First-principles data

According to PET-OMAD-S (machine-learned potential), IrAl5Cu in P-6m2 has an atomic volume of 15 Å3/atom.
At the DFT-PBE level, MgZnSe2 in R-3m (remark: doubtful: the cell is unstable against strain in DFT) shows an elastic tensor component C11 of 103.9 GPa, an elastic tensor component C12 of 55.69 GPa, an elastic tensor component C13 of 37.00 GPa, an elastic tensor component C33 of 122.4 GPa, an elastic tensor component C44 of 12.78 GPa and an arithmetic mean of the Voigt and Reuss shear moduli of 15.72 GPa.
According to DFT-PBE, WMoN2 in P63/mmc ((0001) in-plane biaxial strain of -0.75%) has an atomic volume of 10 Å3/atom.
At the DFT-PBE level, Ag6GaBi in Pmm2 ((001) in-plane biaxial strain of -2.25%) shows a cell length a of 3.093 angstrom, a b lattice parameter of 9.423 angstrom, a length of lattice vector c of 5.353 angstrom, a density of 9.853 g/cm³, an average nearest-neighbor distance of 2.895 angstrom and a minimum first-shell distance around Ga of 2.952 angstrom.
At the PET-OMAD-S (machine-learned potential) level, In6Sb5N in P31m ((0001) in-plane biaxial strain of -2.4%) shows an E_strain of 10.71 meV/atom and an average of the two in-plane principal stresses (tension taken as positive) of -2.447 GPa.
At the DFT-PBEsol level, K3ClBr2 in P3m1 (P3m1 ordering, 12% unlike pairs) shows a computed VBM–CBM gap of 4.3 eV.
According to DFT (LDA), PdS2 in P-3m1 has an atomic volume of 16 Å3/atom. Experiment gives PdS2 (Pbca) a volume of 18.99 Å³/atom (diffraction).
According to PBE+U, Cs3Cr2F9 in P63/mmc has a cell length a of 6.397 angstrom and a length of lattice vector c of 15.57 angstrom.